Simulation summary

Calculations on orthorhombic Sn3Ge3Se3TeS2 in Amm2 (P = 0.5 GPa) with DFT-PBEsol yield a volume per atom of 24 Å3/atom.

With DFT-PBE, we obtain for a 2D sheet of SnGeSb4Te8 (+2% uniaxial strain along the shortest lattice vector) a lattice parameter a of 4.409 angstrom, a unit cell dimension b of 7.474 angstrom, a nearest-neighbor distance averaged over all atoms of 3.024 angstrom, a height difference Δz between the highest and lowest atoms of 10.94 angstrom, a minimum first-shell distance around Sb of 2.980 angstrom and a maximum first-shell Sb–neighbour separation r_max of 3.261 angstrom.

With HSE06@PBE, we obtain for monoclinic HfZrO4 in P2_1/m (-1.5% biaxial strain parallel to (010)) a computed Eg of 6.2 eV.

Calculations on rhombohedral GeSe with DFT-PBE yield a volume per atom of 24 Å3/atom. In experiments on GeSe (Pnma), the volume is 22.91 Å³/atom (diffraction).

With DFT-PBE, we obtain for rhombohedral BaAl2PbO6 in R32 a formation energy from the elements of -2.1 eV/atom.

Calculations on LiAgH2O2 in Pma2 (at 6 GPa) with PW91 (remark: doubtful) yield a volume per atom of 9 Å3/atom.

With r²SCAN+rVV10, we obtain for a 2D sheet of InGaS2 a conduction-band effective mass of 0.24 m_e.

With PBE+D3(BJ), we obtain for trigonal NbPt2SeTe5 in P3m1 a computed Eg of 0.0 eV.

With DFT-PBEsol, we obtain for tetragonal BaCdSb2 in I4/mmm a volume per atom of 31 Å3/atom.

With vdW-DF-C09, we obtain for monoclinic LiCo3O6 in C2/m (-2% biaxial strain parallel to (001)) a computed Eg of 0.0 eV.

With rSCAN, we obtain for double perovskite Ba2LaIrO6 in R-3 (+1.2% biaxial strain parallel to (0001)) an average DOS within approximately ±0.2 eV of the Fermi level of 0.305 states/eV per atom, a near-EF spin polarization of -99.99 % and a largest local spin magnetic moment μ_spin of 1.206 μB.

Calculations on orthorhombic NbWMo5 in Fmm2 (+0.8% [001] uniaxial strain) with DFT-PBEsol yield a lattice parameter a of 3.141 angstrom, a unit cell dimension b of 4.440 angstrom, a unit-cell parameter c of 31.47 angstrom, a volumetric mass density of 11.45 g/cm³, a nearest-neighbor distance averaged over all atoms of 2.715 angstrom and a minimum first-shell distance around W of 2.719 angstrom.

Calculations on trigonal WMo3S4Se4 in P3m1 with r²SCAN+D3(BJ) yield a volume per atom of 19 Å3/atom.

Calculations on orthorhombic In2Sb2SeSTe4 in Imm2 with PET-OMat-S (machine-learned potential) yield a lowest ω_opt(Γ) (< 0 if imaginary) of -60.86 cm⁻¹.

Calculations on tetragonal Pt2Cu3Al5 in P4/mmm (-0.75% biaxial strain parallel to (001)) with DFT-PBE yield an elastic strain energy of 0.639 meV atom⁻¹ and a ⟨σ∥⟩ (tension positive) of -1.164 GPa.

With revPBE, we obtain for cubic PbVSe3 in Pm-3m (remark: not the ground state) an average DOS within approximately ±0.2 eV of the Fermi level of 0.858 states/eV per atom and a near-EF spin polarization of 71.13 %.